First-principles data

With HSE06, we obtain for BaC2O5 (Pna21) a volume of 14.7 Å³ per atom.
With r²SCAN, from the Fermi surface, we obtain for CoTiSe (R3m, rhombohedral) a mean plasma frequency of 1.09 eV.
Calculations on PdAu3H (P4/mmm) with PBEsol yield a density of 17.04 g/cm³, an energy above competing phases of 29 meV/atom and a states at Fermi level of 0.24 per eV per atom.
Calculations on ThB4 (P4/mbm, tetragonal) with r2SCAN yield a root-mean-square Fermi velocity of 6.77 10⁵ m/s, a plasma frequency along a of 4.09 eV, a plasma frequency along b of 4.09 eV and a plasma frequency along c of 6.14 eV.
With r2SCAN, we obtain for Ti2WTl (Fm-3m, cubic) a magnetic moment of 0.00 μB per atom.
With r2SCAN, we obtain for the (011) facet of CaFe2O4-type CaGa2O4 a surface energy of 1.50 J/m².
Calculations on orthorhombic Sr2Si (Pnma) with r2SCAN yield a formation energy of -0.46 eV per atom. In experiments on it, the formation enthalpy is -119.1 kJ/mol (powder, 298 K, Knudsen effusion mass spectrometry and weight loss).
Calculations on Y2ThRu6 (C2/c, monoclinic) with PBEsol yield a volume of 17.6 Å³ per atom.
Calculations on ScTi3N4 (Pm-3m, cubic) with PBEsol yield a magnetic moment of 0.00 μB per atom.
With DD-r²SCANH with spin-orbit coupling, we obtain for ZnBeS2 (I-42d, tetragonal) a calculated band gap of 4.67 eV.
With r2SCAN, we obtain for the (011) facet of Ra2SiO4 (Pnma, orthorhombic) a surface energy of 0.77 J/m².
With r2SCAN, we obtain for Ra4Re6O19 (I23, cubic) a density of 9.05 g/cm³, an energy above competing phases of 0 meV/atom, a cohesive energy of 5.78 eV/atom and a states at Fermi level of 0.33 per eV per atom.
With r²SCAN+U, we obtain for PbCu2O4 (I41/a, tetragonal) a volume of 10.9 Å³ per atom.
Calculations on MgZnS2 (Pmc21) with HSE06 yield a magnetic moment of 0.00 μB per atom.
Calculations on PtSe (Pm-3m) with r2SCAN yield a density of 11.43 g/cm³, an energy above competing phases of 152 meV/atom, a cohesive energy of 4.35 eV/atom and a states at Fermi level of 0.55 per eV per atom.
With r2SCAN, we obtain for the (20-1) facet of Sc2Mo2C3 (C2/m, monoclinic) a surface energy of 2.36 J/m².